DFT results

| formula | symmetry | experiment | theory | a [Å] | unit-cell parameter c [Å] |
|---|---|---|---|---|---|
| BaCuSeF | P4/nmm | a = 4.239, c = 9.122 Å | r²SCAN+rVV10 | 4.200 | 9.093 |